Calculated properties

formula; symmetry; case; method; volume [Å³/atom]; lab value
Cu2TlGaS4; I-4, #82; -; r2SCAN; 20.4; -
Cd3Hg2Se2Te3; R3m, #160; -; HISS; 32.1; -
NbCu; P63/mmc, #194; -; PBEsol; 16.0; -
Rb2LiAlF6; Fm-3m, #225; -; HSE06; 13.5; -
TiPd2; I4/mmm, #139; -1% uniaxial deformation along [001]; MEAM (force field); 15.1; -
SrMgCuZn; R3m; -; r2SCAN; 24.2; -
ordered Sn0.5Si0.5S2; I-4, #82; -; r2SCAN; 25.5; -
BaSrMo2O8; Pm, #6; (100) biaxial strain, ε = +0.8%; PBEsol; 16.1; -
Li3YAs2; C2/m, #12; -; PBEsol; 17.0; -
Zr2Rh2AsP; P-4m2, #115; -; PBEsol; 17.8; -
SrMgAu5; I-4m2; -; PBEsol; 19.6; -
ordered In0.5Al0.5Se; C2/c, #15; -; SG4; 24.1; -
CdZn2Te3; P3m1; -; LDA; 29.3; -
Mo3SnS7Se; P3m1, #156; -; vdW-DF-cx; 19.1; -
NbRuP; F-43m, #216; -; optB88-vdW; 16.8; -
AlInSSe2; Cc, #9; -; LDA; 24.9; -
PdTe2; P-3m1; -2.25% uniaxial strain along [0001]; r2SCAN; 24.8; unstrained PdTe2 (P-3m1): volume 23.90 Å³/atom (113 K, diffraction)
high-temperature Ru2Ge3; -; (001) biaxial strain, ε = -1.5%; PET-OMat-S (machine-learned potential); 15.3; unstrained Ru2Ge3 (P-4c2): volume 14.76 Å³/atom (diffraction)
ZrHfAg; P4/nmm, #129; -; rev-vdW-DF2; 20.5; -
gamma-MoC; -; (10-10) biaxial strain, ε = +3%; r2SCAN; 10.8; -
ordered Ga0.5Al0.5Sb; R3m, #160; under 4 GPa; PET-OMAD-S (machine-learned potential); 26.9; -
HfNiBi; F-43m, #216; (110) biaxial strain, ε = -3%; HSE06; 19.3; -
CdTiSeO6; P312, #149; -; r2SCAN; 11.5; -
KLiTl2O2; Cm, #8; -; r2SCAN+D3(BJ)-ATM; 20.9; -
RaAuSF; P4/nmm, #129; -; HSE06; 22.2; -
Ba2LaTaO6; C2/m, #12; (001) biaxial strain, ε = -1%; LDA; 15.3; -
SrAl2GaSi; I4mm; -; HSE06; 20.6; -
BaAg4Sb2; R-3m, #166; -; r2SCAN; 24.9; -
SrIn2P2; R-3m, #166; -; LDA; 24.9; SrIn2P2 (P63/mmc): volume 25.86 Å³/atom (90 K, diffraction)
LaSnN; P4/nmm, #129; -; r2SCAN; 25.9; -
Li3UO4; I4/mmm, #139; +1% uniaxial deformation along [100]; r2SCAN; 10.5; -
Ta2CSe2; R-3m, #166; -; HSE06+D3(BJ); 16.2; -